First-principles data

AgF₄Na (space group No. 140) by MS0 → volume 13.3 Å³/atom; vs measured: volume 13.50 Å³/atom (diffraction)
Br₅ClPb₂Zn (space group No. 8) by PET-OMat-S (machine-learned potential) → volume 35.4 Å³/atom
S₂Se₂SnTa (space group No. 156) by rVV10 → energy of formation -0.49 eV/atom
stannite CdCu₂S₄Sn by evGW0@r2SCAN → calculated band gap 0.39 eV; vs measured: band gap 1.39 eV (tetragonal)
MnSi₂ (space group No. 123) by r²SCAN → volume 12.8 Å³/atom
CaNiO₆Ru (space group No. 149) by r²SCAN → density 4.585 g/cm³, mean distance to the nearest neighbour 1.914 Å, lattice constant a 4.960 Å, lattice constant c 5.030 Å, mean distance from the Ca site to its 6 nearest neighbours 2.368 Å
Ba₂BeN₂ (space group No. 139), ε_[100] = +0.75%, uniaxial by GGA-PBEsol (remark: doubtful) → static permittivity 46.3
Li₂Pt₃ (space group No. 164) by PET-MAD-S 1.6 (machine-learned potential) (remark: without LO-TO splitting) → top optical phonon 439 cm-1
Al₂SeSn (space group No. 122), (110) biaxial strain, ε = +3% by r²SCAN → volume 28.1 Å³/atom
RuO2 (space group P42/mnm), -2.25% biaxial strain in the (001) plane, other dimensions held by PET-OMat-S (machine-learned potential) (remark: without LO-TO splitting) → top optical phonon 755 cm-1; vs measured: unstrained RuO2 (rutile, P42/mnm): highest zone-centre phonon 716 cm⁻¹ (single crystal, B2g, highest of Raman-active modes only, Raman scattering)
Ru₃Ti (space group No. 194) by MS0 (remark: doubtful: it includes the strain energy of another functional's geometry) → energy of formation -0.22 eV/atom
LuWN3 (space group P21/m) by PET-OMAD-S (machine-learned potential) (remark: without LO-TO splitting) → top optical phonon 924 cm-1